DFT results

We ran r²SCAN on Ca2PdZn2 (Immm) (remark: doubtful: it includes the strain energy of another functional's geometry) and found that its energy of formation is -0.47 eV/atom.

When CsBiS2 (R3m) is calculated with LDA (remark: without LO-TO splitting), the top optical phonon is 255 cm-1.

When FePtAuCu (I-4m2) is calculated with PBEsol, the density of states within about 0.2 eV of the Fermi level is 0.801 states/eV per atom, the mean Fermi velocity is 2.743 10⁵ m/s, the spin polarisation near the Fermi level is -70.69 %, the largest spin moment on one atom is 3.067 μB and the orbital moment of the most magnetic element is 0.057 μB.

When NbOBr2I (C2) is calculated with MACE-MPA-0+D3(BJ) (machine-learned potential) (remark: without LO-TO splitting), the top optical phonon is 596 cm-1.

We ran rev-vdW-DF2 on YAgSTe (R-3m) and found that its mean electron mass is 0.58 m_e.

We ran r2SCAN+D3(BJ) on C5H4N2Se2 (P21/m) and found that its shortest distance from H to its first shell of neighbours is 1.026 Å and its longest distance from H to its first shell of neighbours is 1.085 Å.

We ran r²SCAN on Ir2PtPd (P4/mmm) and found that its energy of formation is 0.16 eV/atom.

When ZrNbVN3 (Imm2) (biaxial ε∥ = -2.4%, (001) plane) is calculated with PBEsol, the net moment is 0.01 μB/atom.

We ran MACE-MPA-0 (machine-learned potential) on La4Si2O (I4/mmm) and found that its energy of formation is -1.23 eV/atom.

When H4GeNCl3 (R3) (using the H4SnNCl3 cell parameters) is calculated with r2SCAN+rVV10, the shear modulus (Hill average) is 4.51 GPa, the Young's modulus (Hill average) is 10.97 GPa, the elastic constant C11 is 14.60 GPa, the elastic constant C12 is 5.61 GPa and the elastic constant C13 is 3.74 GPa.

We ran BEEF-vdW on WCo4Al5 (P4/mmm) and found that its calculated band gap is 0.00 eV.

We ran PBEsol on TaTiCo6 (Pmm2) and found that its calculated band gap is 0.00 eV.

When unstrained Y2O3 (Ia-3) is measured, the volume is 14.87 Å³/atom (diffraction). We ran r²SCAN on B-type yttrium(III) oxide (biaxial ε∥ = +3%, (010) plane) and found that its volume is 14.3 Å³/atom.

When BT2 (C2/m) is calculated with PBEsol, the calculated smallest direct gap is 2.374 eV.

When In3GaV4O16 (C2) is calculated with r²SCAN, the energy of formation is -2.27 eV/atom.

We ran PBE on Tb3VB5C2 (Cmcm) and found that its energy of formation is -0.37 eV/atom.

When MgGaBSe2STe (P1) is calculated with r²SCAN, the energy of formation is -0.66 eV/atom.

We ran rSCAN on LiHfPtGa (F-43m) and found that its energy of formation is -0.90 eV/atom.

When Ba3La6CoCu2 (P-31m) (P-31m-ordered, unlike-pair fraction 67%) is calculated with r²SCAN, the volume is 39.0 Å³/atom.

When InSbSe2 (C2/m) is calculated with r²SCAN, the density is 5.364 g/cm³, the mean distance to the nearest neighbour is 2.674 Å, the lattice constant a is 17.45 Å, the lattice constant b is 4.074 Å, the lattice constant c is 6.878 Å and the β of the conventional cell is 92.77 °.

When WTa2Mo2C5 (R3m) is calculated with PET-OMAD-S (machine-learned potential), the shear modulus (Hill average) is 137.6 GPa, the Young's modulus (Hill average) is 361.7 GPa, the elastic constant C11 is 494.1 GPa, the elastic constant C12 is 220.2 GPa, the elastic constant C13 is 261.0 GPa and the elastic constant C33 is 450.1 GPa.

We ran r2SCAN+D3(BJ) on SbICl6 (P-421m) and found that its calculated band gap is 0.82 eV.

We ran HSE06 on Hf5Ti3Cr6 (Pm) and found that its calculated band gap is 0.00 eV.

We ran HSE06 on YbCo2Ga2 (I4/mmm) (-3% biaxial strain in the (001) plane, other dimensions held) and found that its density of states within about 0.2 eV of the Fermi level is 0.552 states/eV per atom.